Computed values

1. WCr2 in P63/mmc: PET-OMat-S (machine-learned potential) ΔE_f 0.1 eV atom⁻¹
2. Ag8Ga2Sb in C2/m: MACE-MPA-0 (machine-learned potential) bulk elastic modulus 69 GPa
3. GeS2 in Fdd2: HSE06 hybrid DFT unit-cell parameter a 10.95 Å, b 22.79 Å, cell length c 8.323 Å, ρ_calc 2.624 g/cm³, mean distance to the closest neighbouring atom 2.224 Å, shortest nearest-neighbor distance 2.222 Å [measured: a = 11.66, b = 22.34, c = 6.86 Å (diffraction, on the paper's own axes), density = 2.94 g/cm³ (orthorhombic, 287 K)]
4. ordered Ta0.2Nb0.8 in I4/m: PET-MAD-S 1.6 (machine-learned potential) bulk elastic modulus 111 GPa
5. CdHgZnSe3 (010) surface in Cm, 10.5 Å thick layer: DFT-LDA computed energy gap 1.1 eV
6. rhombohedral antimony telluride in R3̄m, Lu dopant on a Sb site, 1-in-14 replacement: PET-OMat-S+D3(BJ) (machine-learned potential) energy of substitution -2.9 eV
7. PtV2S6 in C2/m, isolated sheet, 1-layer-thick film: r2SCAN meta-GGA density of electronic states g(E) within roughly 0.2 eV on either side of the Fermi level 0.182 states/eV per atom
8. Bi2Sb2STe5 in P2/m: PET-OMAD-S+D3(BJ) (machine-learned potential) cell volume per atom 29 A^3/atom
9. Cu2GeSTe2 in Cm: r2SCAN meta-GGA unit-cell parameter a 6.963 Å, b 12.25 Å, cell length c 4.182 Å
10. KVCl6 (110) surface in F-43m, 6.8 Å thick layer: r2SCAN+D3(BJ)-ATM E_vac − E_CBM 6.4 eV
11. Mg3WN3 in Cmcm, (001) surface, 4.4 Å film: r2SCAN+D3(BJ)-ATM+SOC specific surface energy 1.2 J m-2
12. BaCa4Zn (110) surface in P4/mmm, 10.8 Å thick layer: r2SCAN meta-GGA electron work function 2.7 eV
13. Cu2ZnSiSe2Te2 in Fmm2: DFT (PBEsol) ΔE_f -0.2 eV atom⁻¹
14. In6TeS2Se3 in P3m1: PET-OMat-S+D3(BJ) (machine-learned potential) bulk elastic modulus 28 GPa
15. B2 TiRu in Pm-3m: r2SCAN+rVV10 density of electronic states g(E) within roughly 0.4 eV on either side of the Fermi level 0.246 states/eV per atom
16. CePd2In (10-10) surface in P63/mmc, 8.0 Å thick layer: r2SCAN meta-GGA computed energy gap 0.0 eV [measured: bulk CePd2In (P63/mmc): band gap = 0 eV (a metal, no gap)]
17. Pd2Bi in Cmc21: r2SCAN+SOC (remark: doubtful: it includes the strain energy of another functional's geometry) ΔE_f -0.2 eV atom⁻¹
18. Ba7SrPd2Au6 in Fmm2: DFT (PBEsol) cell volume per atom 31 A^3/atom
19. Cd5HgSeTe5 in P3m1, Ga substituting for Hg, 1 in 4: DFT (PBEsol) (remark: doubtful: the moment doesn't fit the electron count, so bands are partly filled on this k-mesh) total magnetic moment per cell 0.555 μ_B, largest single-site spin moment (m_max) 0.092 μ_B
20. ordered Mg0.5Zn0.5Se (010) surface in Pmc21, 7.1 Å thick layer: HSE06 hybrid DFT mean distance to the closest neighbouring atom 2.473 Å, slab thickness between the outermost nuclei 5.178 Å, shortest nearest-neighbor distance 2.452 Å
21. LaCu2Zn4 in I4/mmm: DFT (PBEsol) elastic stiffness c33 199.0 GPa, elastic stiffness c44 38.52 GPa, VRH Poisson's ratio 0.298, longitudinal sound speed in the polycrystalline material 4.430 km s⁻¹, polycrystalline shear wave velocity 2.378 km s⁻¹, Debye temperature from elastic constants 315.5 K
22. In3NAsSb in Cm: DFT-LDA density of electronic states g(E) within roughly 0.2 eV on either side of the Fermi level 0.134 states/eV per atom
23. MnCo4 (110) surface in I4/m, 11.6 Å thick layer: HSE06 hybrid DFT computed energy gap 0.0 eV
24. Sr4GaBi (110) surface in C2/c, 15.1 Å thick layer: HSE06 hybrid DFT (remark: doubtful: a label or description may not fit the structure that was computed) density of electronic states g(E) within roughly 0.2 eV on either side of the Fermi level 0.390 states/eV per atom